Formula & Symmetry & Method & Volume [Å^3/atom] & experiment \\
\hline
TiRuO3 & R3c & PBE & 10.4 & - \\
anatase TiO2 & I41/amd & PBE & 11.7 & volume = 11.36 Å³/atom (diffraction) \\
tetragonal ordered InP0.8Sb0.2 & I-4m2 & PBEsol & 27.0 & - \\
hexagonal S1 Se1 Sn1 & P63mc & rev-vdW-DF2 & 24.6 & - \\
monoclinic Ge8 S4 Se1 Te3 & Cm & rev-vdW-DF2 & 24.2 & - \\
orthorhombic Cu5 Pt1 & Cmmm & r2SCAN & 12.2 & - \\
monoclinic Bi4 Cl1 I3 S4 & Pm & r2SCAN+D3(BJ) & 29.9 & - \\
orthorhombic Mo2 Si6 W1 & C222 & LDA & 13.1 & - \\